Simulation summary

r2SCAN+rVV10 predicts that NbAg3Cl8 (C222, no. 21) has a volume of 25.4 Å³ per atom.
r2SCAN+rVV10 gives Pu3SeBr7 (P3m1, no. 156) a volume of 35.6 Å³ per atom.
r²SCAN predicts that Mg4La3Ge4 (Immm, no. 71) has a volume of 24.1 Å³ per atom.
r²SCAN predicts that NiPt2 (I4/mmm) has a volume of 13.9 Å³ per atom.
r²SCAN gives Cr6C3N (R3) a volume of 9.8 Å³ per atom.
r²SCAN gives NbEuNa5P4 (Cc, no. 9) a volume of 24.6 Å³ per atom.
r²SCAN predicts that ZnMg3Ba4 (Pmm2, no. 25) has a volume of 43.1 Å³ per atom.
r²SCAN gives Ca2Ni7 (R-3m) a volume of 13.9 Å³ per atom.
r2SCAN+rVV10 gives VTa4Te4 (Pbam, no. 55) a volume of 26.8 Å³ per atom.
r2SCAN+U predicts that CeCs3F6 (Fm-3m, no. 225) has a volume of 26.4 Å³ per atom. Experimentally, CeCs3F6 (Fm-3m) has a volume of 24.48 Å³/atom (diffraction).
r²SCAN gives Ni2PdSb (Pmmn) a volume of 13.8 Å³ per atom.
r²SCAN predicts that GaV2 (Cmcm, no. 63) has a volume of 13.7 Å³ per atom.
r2SCAN+rVV10 predicts that CsCaNdBr6 (P-31c) has a volume of 40.8 Å³ per atom.
r²SCAN predicts that Mg5Pt (Pmma) has a volume of 21.4 Å³ per atom.
r²SCAN gives NaUTiS4 (Imma) a volume of 23.5 Å³ per atom.
r2SCAN+rVV10 gives Rb2CsGe2I7 (C2/m, no. 12) a volume of 42.8 Å³ per atom.
r²SCAN gives ScMgNa2F7 (Imma, no. 74) a volume of 12.9 Å³ per atom.
r²SCAN gives ScZn2AsO6 (C2/c, no. 15) a volume of 11.0 Å³ per atom.
r²SCAN gives In6Au2Pd (Immm, no. 71) a volume of 22.9 Å³ per atom.
r2SCAN+rVV10 predicts that Ba2Sb2Te (I4/mmm) has a volume of 36.4 Å³ per atom.
r2SCAN+rVV10 predicts that Cd2K2OSe2 (C2/m, no. 12) has a volume of 24.6 Å³ per atom.
r2SCAN+U gives TiCoY2O6 (P21/c, no. 14) a volume of 11.4 Å³ per atom.
r²SCAN gives Sc6In2B (Fm-3m) a volume of 21.7 Å³ per atom.
r2SCAN+rVV10 predicts that Tl2GeSe2S (C2/m) has a volume of 28.2 Å³ per atom.
r²SCAN predicts that Zn3CrHf4 (P4/mmm, no. 123) has a volume of 17.6 Å³ per atom.
r²SCAN predicts that BaCdB2O5 (C2) has a volume of 13.8 Å³ per atom.
r²SCAN predicts that CuHfSc (C2/m, no. 12) has a volume of 18.9 Å³ per atom.
r2SCAN+rVV10 gives BiLa6Te5 (C2/m, no. 12) a volume of 34.2 Å³ per atom.
r²SCAN gives PdRh3Ti4 (Pmma, no. 51) a volume of 14.9 Å³ per atom.
r²SCAN predicts that Zn2AuHf2 (P4/mbm, no. 127) has a volume of 17.5 Å³ per atom.
r2SCAN+rVV10 predicts that Cs2KCmCl6 (Fm-3m, no. 225) has a volume of 35.1 Å³ per atom.
r²SCAN predicts that Ga2Au5Ca (Immm, no. 71) has a volume of 19.7 Å³ per atom.